r2SCAN meta-GGA run on YTa3O9 (P2_1/m, monoclinic) finished: volume = 12 A^3/atom
r2SCAN meta-GGA run on Ti6Ru6AsP5 (P-62m, hexagonal) finished: volume = 14 A^3/atom
r2SCAN meta-GGA run on Mg4P6N12Te (I-43m) finished: volume = 13 A^3/atom
HSE06 hybrid DFT run on β-NbON finished: volume = 11 A^3/atom; vs observed: volume = 10.65 Å³/atom (diffraction)
r2SCAN meta-GGA run on MgCd2As2 (Ibca, orthorhombic) finished: volume = 25 A^3/atom
r2SCAN meta-GGA run on Zr4BeB7 (P-6m2, hexagonal) finished: volume = 11 A^3/atom
r2SCAN meta-GGA run on LiGd3W3SiO16 (P-4) finished: volume = 12 A^3/atom
r2SCAN meta-GGA run on Te8S (C2, monoclinic) finished: volume = 36 A^3/atom
r2SCAN+U run on Sr3PbCu8O8 (P-1, triclinic) finished: volume = 15 A^3/atom
r2SCAN+rVV10 run on antifluorite Mg2Sn (Fm-3m, cubic) finished: volume = 26 A^3/atom; vs observed: volume = 25.80 Å³/atom (diffraction)
r2SCAN meta-GGA run on TiMo6S8 (P1, triclinic) finished: volume = 18 A^3/atom
r2SCAN+rVV10 run on Sc4SbTe3 (Pm-3m) finished: volume = 25 A^3/atom